crystal & space group & case & functional & remark & result & expt. \\
\hline
wurtzite CdTe & #186 & - & r²SCAN & - & volume 35.4 Å^3/atom & CdTe (F-43m): volume = 34.01 Å³/atom (diffraction) \\
In2AlN2P & Pm & - & PET-OMat-S (machine-learned potential) & - & modulus of rigidity (Hill average) 42.05 GPa; VRH-averaged elastic modulus E 110.4 GPa & - \\
InB$_{7}$N$_{8}$ & #44 & - & r2SCAN+D3(BJ) & - & ρ 3.063 g/cm3; mean nearest-neighbour (NN) spacing 1.498 Å; unit cell dimension a 2.612 Å; b lattice parameter 26.62 Å; lattice parameter c 4.718 Å; mean bond length between the In site and its 3 nearest neighbours 1.779 Å & - \\
wurtzite AlN & P63mc & -0.5% uniaxial strain along [0001] & PBEsol & - & volume 10.4 Å^3/atom & unstrained AlN (P63mc): volume = 10.43 Å³/atom (diffraction) \\
TiMoRu$_{2}$ & #123 & with the lattice vectors of TiNbRu$_{2}$ & PBE & - & computed energy band gap 0.00 eV & - \\
tetrataenite (NiFe) & - & - & EAM (force field) & - & elastic constant C$_{44}$ 102.0 GPa & - \\
YInGa$_{2}$N$_{4}$ & #82 & - & PET-OMat-S+D3(BJ) (machine-learned potential) & without LO-TO splitting & ω$_{max}$(Γ) 615 cm^-1 & - \\
δ′-NbN & #194 & - & PBEsol & - & enthalpy of formation -1.36 eV per atom & NbN (hexagonal): formation enthalpy = -55.9 kcal/mol (298 K) \\
TiPtSe$_{4}$ & #11 & - & LDA & - & computed energy band gap 0.00 eV & - \\
KLiBi2O6 & R3m & - & LAK & doubtful: it includes the strain energy of another functional's geometry & enthalpy of formation -1.03 eV per atom & - \\
Ba$_{2}$YNbO$_{6}$ & #225 & [110], [001] shear strain component = +3.6% & PBEsol & - & lowest optical phonon frequency at Γ (imaginary shown as negative) -106.8 cm^-1 & - \\
InSc4N5 & I4/m & - & r2SCAN+D3(BJ)-ATM & - & B$_{0}$ 211 GPa & - \\
CuI & #156 & (0001) biaxial strain, ε$_{∥}$ = +2%, ε$_{⊥}$ = 0 & PBE+D3 & - & electron band mass 0.23 mₑ & unstrained CuI (cubic (Td)): electron mass = 0.3 m_e (single crystal) \\
Ta$_{5}$TiC$_{3}$Si$_{3}$ & #8 & - & PBEsol & - & unit cell dimension a 19.35 Å; b lattice parameter 3.129 Å; lattice parameter c 5.532 Å; ρ 10.91 g/cm3; mean nearest-neighbour (NN) spacing 2.236 Å; interaxial angle β in the conventional cell 102.8 deg & - \\
Ga8PAs6Sb & Pmm2 & -2% biaxial strain in the (001) plane & PBEsol & - & hole eff. mass (directional harmonic avg.) 0.072 mₑ; ΔE vs. the undeformed cell 7.011 meV/atom; avg. in-plane stress (+ = tension) -2.406 GPa & - \\
Ga$_{4}$PSb$_{3}$ & #8 & - & PBEsol & doubtful & N(E) within ~0.2 eV of E$_{F}$ 0.040 states/eV per atom & - \\
FeCoNi & #107 & under 4 GPa pressure & PBE & - & volume 11.0 Å^3/atom & - \\
SnPtS$_{4}$ & - & 2D form, uniaxially strained by +3% along a shortest lattice vector, transverse dimensions unchanged & BLYP & doubtful & hole eff. mass (directional harmonic avg.) 1.313 mₑ & - \\
TlAlSSe & R3m & +2.25% biaxial strain in the (0001) plane & PBEsol & - & unit cell dimension a 3.737 Å; lattice parameter c 22.24 Å; ρ 6.340 g/cm3; mean nearest-neighbour (NN) spacing 2.689 Å; shortest Se–neighbor distance in the first coordination shell 2.580 Å; longest center-to-vertex distance in the Se coordination polyhedron 2.580 Å & - \\
Sr$_{2}$ZrHfO$_{6}$ & #99 & - & SevenNet-l3i5 (machine-learned potential) & - & Debye temperature derived from elastic moduli 445.3 K & - \\
ZrTi3Si4 & Pm & - & PET-OMat-S (machine-learned potential) & - & enthalpy of formation -0.79 eV per atom & - \\
AlCl3 & C2/m & -1.2% biaxial strain in the (001) plane & PBE+D3(BJ) & - & lowest optical phonon frequency at Γ (imaginary shown as negative) 116.3 cm^-1; mean high-frequency relative permittivity 3.128; directionally averaged long-wavelength refractive index 1.769 & unstrained AlCl3 (C2/m): refractive index = 1.56 (at 589 nm) \\
Zn$_{2}$SSe & #156 & uniaxially strained by -0.75% along [11-20] & PET-OMat-S (machine-learned potential) & - & volume 21.8 Å^3/atom & - \\
Al2NP & P3m1 & - & B3LYP & - & computed energy band gap 0.94 eV & - \\